Calculated properties

[MS2] cubic Mn-Co-In compound Mn2CoIn in F-43m, no. 216 (remark: not the ground state): net magnetization = 2.00 μB/atom [measured: saturation moment per atom 0.475 μB (polycrystal, 5 K, SQUID)]
[r2SCAN+rVV10] ZrVTe4 in P-3m1, 1 + 1 superlattice: net magnetization = 0.22 μB/atom
[r2SCAN] tetragonal USTe in P4/nmm, no. 129: net magnetization = 0.67 μB/atom [measured: USTe (Pnma): net moment 0.54 μB/atom (at 5 K, by magnetisation measurements, on a single crystal)]
[MGGAC] cubic CoNi3Se4 (cobalt nickel selenide) in P-43m, no. 215: net magnetization = 0.16 μB/atom
[r2SCAN] orthorhombic Co-Cu-Ni-Ag compound Co2Cu2NiAg in Amm2, no. 38, SL with (m, n) = (1, 1) (remark: doubtful: it relaxed to a cell whose proportions differ from the given one's by over 8%): net magnetization = 0.72 μB/atom
[r2SCAN] Ta5VPdAu in Pmm2, 3 + 3 superlattice: net magnetization = 0.19 μB/atom
[HSE06] rhombohedral KGdSe2 (potassium gadolinium selenide) in R-3m, no. 166: net magnetization = 1.75 μB/atom
[WC] trigonal MnCdSe2 (manganese cadmium selenide) in P-3m1, no. 164, SL with (m, n) = (1, 1): net magnetization = 1.24 μB/atom
[HSE06] L12 MnNi3: net magnetization = 1.44 μB/atom [measured: saturation moment per atom 1.1 μB (Cu3Au(L1_2) type, ordered, extrapolated to 0 K, highest reported value)]
[r2SCAN] orthorhombic La-Sc-W-Fe compound LaScW2Fe2 in Pmna, no. 53, SL with (m, n) = (2, 2) (remark: doubtful: it relaxed to a cell whose proportions differ from the given one's by over 8%): net magnetization = 0.61 μB/atom
[PBEsol] tetragonal Ta-V-Pd compound Ta5VPd2 in P-4m2, no. 115: net magnetization = 0.03 μB/atom
[r2SCAN-L] L10 NiFe in P4/mmm: net magnetization = 1.62 μB/atom [measured: NiFe (alloy, Fm-3m): saturation moment per atom 1.64 μB (magnetic induction)]
[r2SCAN] MoNi3Cu4 in P-4m2: net magnetization = 0.24 μB/atom
[MVS] LiSmTeSe in R3m, 1 + 1 superlattice: net magnetization = 1.27 μB/atom
[mTASK] tetragonal U2CuNiP4 (uranium copper nickel phosphide) in P-4m2, no. 115, SL with (m, n) = (1, 1): net magnetization = 0.47 μB/atom
[PBEsol] orthorhombic Ni-Cu compound Ni3Cu in Imm2, no. 44: net magnetization = 0.36 μB/atom
[HSE03] NpO2F2, two-dimensional crystal: net magnetization = 0.20 μB/atom
[r2SCAN] orthorhombic CaCe3S4 (calcium cerium sulfide) in Cmmm, no. 65: net magnetization = 0.36 μB/atom
[HSE06] trigonal TiCrMo2C2N2 in P3m1, no. 156, SL with (m, n) = (1, 1): net magnetization = 0.13 μB/atom
[PBEsol] tetragonal Sc2HfTiRu2Co2 in P4mm, no. 99, SL with (m, n) = (1, 1): net magnetization = 0.05 μB/atom
[LDA (VWN)] tetragonal Pt-Co-Ni compound Pt4CoNi in P4/nmm, no. 129: net magnetization = 0.62 μB/atom
[PBEsol] tetragonal Mn-Co-Al compound MnCo2Al4 in P4/mmm, no. 123 (remark: not the ground state): net magnetization = 0.20 μB/atom
[PBEsol] tetragonal Os-Mn-Co-Sn compound Os2MnCoSn8 in P42_12, no. 90, SL with (m, n) = (2, 2): net magnetization = 0.24 μB/atom
[mBEEF] TaFe2Ni2Zn in Imm2, 1 + 1 superlattice: net magnetization = 0.81 μB/atom
[r2SCAN] rhombohedral Co-Pd-Mn compound CoPdMn2 in R-3m, no. 166: net magnetization = 2.47 μB/atom
[PBEsol] tetragonal Mn-Cr compound MnCr in P4/mmm, no. 123, SL with (m, n) = (3, 3): net magnetization = 0.39 μB/atom
[TM] hexagonal Mn-Mo-Ir compound MnMoIr6 in P-6m2, no. 187, SL with (m, n) = (1, 1): net magnetization = 0.32 μB/atom
[r2SCAN+D3(BJ)] 1T-VTe2 in P-3m1: net magnetization = 0.42 μB/atom
[PBEsol] tetragonal Mg-Cd-Co-Cu compound Mg2Cd2CoCu3 in P4mm, no. 99, SL with (m, n) = (1, 1): net magnetization = 0.12 μB/atom
[PBEsol] tetragonal Ir-Co-Ni compound Ir4Co3Ni3 in P4/mmm, no. 123, SL with (m, n) = (1, 1) (remark: doubtful): net magnetization = 0.46 μB/atom
[PBEsol] orthorhombic Mg-Zr-Co-Ni compound MgZrCo2Ni2 in Imm2, no. 44, SL with (m, n) = (1, 1): net magnetization = 0.25 μB/atom
[r2SCAN] Co8N in Fm-3m: net magnetization = 1.47 μB/atom